First-principles data

Within r2SCAN, CaCdO2 (space group R-3m) is found to have a mh* along the heaviest direction of 1.679 m0 and an energy separation between the highest and second-highest valence bands at the VBM k-point of 0.00 eV.

MgPdH (space group P4/mmm) was studied in isotropic Eliashberg theory in r2SCAN, where its r2SCAN superconducting transition temperature from isotropic Eliashberg theory equals 1.1 K.

GaSeCl7 (space group R3m) was studied in r2SCAN+D4, where its volumetric mass density equals 2.38 g/cm3 and its energy above the lowest-energy combination of other phases equals 19 meV atom⁻¹.

Within r2SCAN, Na2CO3 (space group C2) is found to have an energy above the lowest-energy combination of other phases of -235 meV atom⁻¹.

Within r2SCAN, V2TcOs (space group Fm-3m) is found to have a magnetic moment per atom of 0.1 μB/atom.

La2MgTl (space group Fm-3m) was studied in r2SCAN, where its magnetic moment per atom equals 0.0 μB/atom.

LiNbI2Cl6 (space group P2/m) was studied in r2SCAN+rVV10, where its volumetric mass density equals 3.25 g/cm3, its energy above the lowest-energy combination of other phases equals 64 meV atom⁻¹ and its energy of cohesion equals 3.23 eV/atom.

Within r2SCAN, Zr5CdP4 (space group P-3m1) is found to have a fraction of incident solar radiation absorbed by a flat surface of 41 %, a Q_LSP (−ε′/ε″) at 532 nm of 0.25, a reflectance R at λ = 532 nm of 54 % and a visible light transmission (VLT) at 10 nm film thickness of 27 %.

SbAsO4 (space group Pnma) was studied in HSE06, where its volume per atom equals 17 Å^3/atom. Experimentally, SbAsO4 (P21/m) has a volume of 14.65 Å³/atom (diffraction).

Tl4OBr2 (space group I4/mmm) was studied in r2SCAN, where its volumetric mass density equals 6.85 g/cm3 and its energy above the lowest-energy combination of other phases equals 141 meV atom⁻¹.

Within r2SCAN, BaPb2(AsO4)2 (space group R-3m) is found to have a volume per atom of 15 Å^3/atom.

Cu2BeGeS4 (space group I-42m) was studied in r2SCAN, where its heat of formation equals -0.6 eV/atom.